Simulation summary

formula & symmetry & theory & calculated electronic band gap [eV] & expt. \\
\hline
RhSnTa & P6$_3$mc, no. 186 & HSE06 hybrid DFT & 0.0 & - \\
KNa$_2$O$_4$V & Pmn2$_1$, no. 31 & DFT (PBE) & 4.0 & - \\
F$_2$Hg$_4$O & I$\bar{4}$2d, no. 122 & DD-RSH-CAM with spin-orbit coupling & 2.4 & - \\
Br$_3$RbSr & Cmcm, no. 63 & DD-RSH-CAM with spin-orbit coupling & 7.4 & - \\
F$_4$HgRb$_2$ & I4/mmm, no. 139 & HSE06 hybrid DFT & 3.6 & - \\
cubic CsFeO$_2$ & - & r2SCAN meta-GGA & 3.0 & - \\
H$_6$TiV$_2$ & Immm, no. 71 & r2SCAN meta-GGA & 0.0 & - \\
AsMo$_6$Os & Pm$\bar{3}$, no. 200 & DFT (PBE) & 0.0 & - \\
Ba$_3$O$_2$Si & Pm, no. 6 & DD-r2SCANH with spin-orbit coupling & 1.1 & - \\
BiTe$_3$Y & R$\bar{3}$m, no. 166 & HSE06 hybrid DFT & 1.4 & - \\
Hg2GeSe4 & I-4 & HSEsol & 1.2 & band gap 1.17 eV (powder, UV-vis diffuse reflectance) \\
NbMoO5 & P-1 & HSE06 hybrid DFT & 1.6 & - \\
CaCl$_4$Cs$_2$ & I4/mmm, no. 139 & DFT (PBE) & 5.0 & - \\
GaHgInSe$_4$ & I$\bar{4}$, no. 82 & HSE06+D3 & 1.7 & - \\
HO$_4$PSr & P1, no. 1 & DD-r2SCANH with spin-orbit coupling & 9.5 & - \\
Cl$_3$LaTe$_2$Th & Cmcm, no. 63 & HSE06 hybrid DFT & 0.1 & - \\